First-principles data

- Sr4Nb2O9 (P21/c): HSE06 calculated band gap 4.85 eV
- FeSi-type manganese silicide, gap: HSE06, wavelength: 248, period: 100, width: 30, height: 150: Meep, on r²SCAN wire-grid extinction ratio at 248 nm 45.1 dB, wire-grid transmittance at 248 nm 38 %
- half-Heusler lithium zinc arsenide: HSE06 calculated least direct gap 1.66 eV; vs observed: band gap 1.51 eV (300 K, optical absorption edge)
- TmAG garnet: r²SCAN density 6.58 g/cm³, energy above competing phases -20 meV/atom; vs observed: density 6.476 g/cm³ (garnet)
- monoclinic Ca$_{3}$PbTi$_{4}$O$_{12}$ (Pm): r²SCAN+rVV10 net moment 0.00 μB/atom
- tetragonal Zn$_{3}$BeTe$_{4}$ (I-42m): HSE06 calculated band gap 2.79 eV
- tetragonal BaCdSbP (I4/mmm): r²SCAN+rVV10 shear modulus 32 GPa, Young's modulus 79 GPa
- Tl6Te3S (C2/m), (001) surface: r²SCAN+rVV10 ionization energy 4.19 eV
- hexagonal Nb$_{4}$GaC$_{3}$ (P6$_{3}$/mmc): phonons alone in r²SCAN, at 300 K mean free path of electrons at 300 K in r2SCAN, with any correction for spin-orbit coupling 5.7 nm, phonon-limited resistivity at 300 K 35.50 μΩ cm
- trigonal YbZn$_{2}$P$_{2}$ (P-3m1): Boltzmann equation in r²SCAN share of the lattice thermal conductivity that is tunnelling between modes at 300 K by the Boltzmann equation in r2SCAN 1.00 %, mean width of the phonons, as a share of their frequency, at 300 K by the Boltzmann equation in r2SCAN 1.90 %
- orthorhombic Ca$_{3}$PtZn$_{2}$ (Pnma): r²SCAN calculated band gap 0.00 eV
- AgCuIn10S16 (P-4m2), (210) surface: r²SCAN (remark: perhaps lowered by a distortion) surface energy 0.48 J/m2
- (01-12) rhombohedral NaLu$_{2}$F$_{7}$ surface (R-3m): r²SCAN ionization energy 8.70 eV
- monoclinic Sm$_{2}$(CN$_{2}$)$_{3}$ (C2/m): optB86b-vdW (remark: 4f moments left out) net moment 0.00 μB/atom
- monoclinic Mg$_{2}$Ge$_{2}$As$_{3}$P (C2): strained cells' levels (r²SCAN, without spin-orbit coupling) electrons' deformation potential 4.3 eV
- (1 1 -1) monoclinic Al$_{3}$BN$_{4}$ surface (Cm): r²SCAN surface energy 1.91 J/m2